First-principles data

Mo₂S₄V (space group #12) by SevenNet-l3i5 (machine-learned potential) → volume 16 Å³/atom [measured: volume = 16.03 Å³/atom (diffraction)]
Sc4PtNi2Al (space group R-3m) by HSE12s → volume 17 Å³/atom
CuIr₄V₄Zn₃ (space group #107) by DFT-PBEsol → volume 13 Å³/atom
Hg₄Te₇Zn₃ (space group #160), R3m order with 29% unlike pairs by DFT-PBEsol → volume 32 Å³/atom
CN₄Ta₃Zr₂ (space group #156) by BEEF-vdW → volume 12 Å³/atom
Cr₂GaN (space group #160) by DFT-PBEsol → volume 11 Å³/atom
C₁₀H₁₆N₂O₂ (space group #2), at 1 GPa by r2SCAN+D3(BJ) → volume 7 Å³/atom [measured: C10H16N2O2 (P-1) at ambient pressure: volume = 8.25 Å³/atom (150 K, diffraction)]
C2H7N3O2 (space group P-1), at 2 GPa by HSE06+D3(BJ) → volume 7 Å³/atom [measured: C2H7N3O2 (P-1) at ambient pressure: volume = 7.98 Å³/atom (293 K, diffraction)]
AgCl₆RhTl₂ (space group #225) by DFT (r2SCAN) → volume 25 Å³/atom
AlCu₂Ga₅La₂ (space group #38), +2.4% uniaxial strain along [001] by r2SCAN+D3(BJ)-ATM → volume 19 Å³/atom
Ag₂Br₆W (space group #148) by rev-vdW-DF2 → volume 27 Å³/atom
Cu₄NbRu₂Ta (space group #25) by DFT (r2SCAN) → volume 14 Å³/atom
SnPb5O8 (space group P-1) by r2SCAN+rVV10 → volume 18 Å³/atom
Cs2NiRhS4 (space group P2/c), -3% uniaxial strain along [010] by HSE12 → volume 22 Å³/atom
HfMoN₄Zr₂ (space group #5) by DFT (r2SCAN) → volume 12 Å³/atom
AlPd₂Y (space group #194), +2% biaxial strain in the (0001) plane by BLYP → volume 20 Å³/atom
BiOPSr₄ (space group #107) by vdW-DF-cx → volume 29 Å³/atom
Al₅Mn₄Ni (space group #123) by DFT-PBEsol → volume 13 Å³/atom
Bi₃Se₄ (space group #166), at 2 GPa by GFN1-xTB (tight binding) (remark: doubtful: it relaxed to a cell whose proportions differ from the given one's by over 8%) → volume 25 Å³/atom [measured: Bi3Se4 (R-3m) at ambient pressure: volume = 29.67 Å³/atom (diffraction)]
Al₄CoCu₃Ta₄ (space group #38) by DFT (r2SCAN) → volume 14 Å³/atom
La₂O₆PbSr (space group #148) by SevenNet-l3i5 (machine-learned potential) → volume 17 Å³/atom
Bi₂Te₃ (space group #166), at 3 GPa by DFT-PBEsol → volume 31 Å³/atom [measured: Bi2Te3 (R-3m) at ambient pressure: volume = 33.95 Å³/atom (diffraction)]
HgPbS₂ (space group #156) by DFT-PBEsol → volume 30 Å³/atom
As₄BiIn₈N₃ (space group #156) by DFT (r2SCAN) → volume 24 Å³/atom
B₂PSb (space group #26) by hybrid DFT (HSE06) → volume 14 Å³/atom
MgO₃Si post-perovskite (space group #63), -2% biaxial strain in the (001) plane by PET-OMAD-S (machine-learned potential) → volume 8 Å³/atom [measured: unstrained MgO3Si (Pbca): volume = 10.39 Å³/atom (diffraction)]
Hf₃Pt₂S₇Se₃ (space group #156) by rev-vdW-DF2 → volume 22 Å³/atom
BaIrO₆Rh (space group #163) by DFT (r2SCAN) → volume 15 Å³/atom
BaNiPb₂ (space group #63), -1% uniaxial strain along [100] by DFT-PBEsol → volume 27 Å³/atom
GeO2 (space group Fm-3m) by rigid-ion Morse (force field) → volume 9 Å³/atom [measured: GeO2 (P42/mnm): volume = 9.21 Å³/atom (diffraction)]
EuNiSn₃ (space group #107) by PET-OMat-S (machine-learned potential) → volume 24 Å³/atom
C₃S₈ (space group #2), at 1 GPa by r2SCAN+D3(BJ) → volume 19 Å³/atom [measured: C3S8 (P-1) at ambient pressure: volume = 20.98 Å³/atom (diffraction)]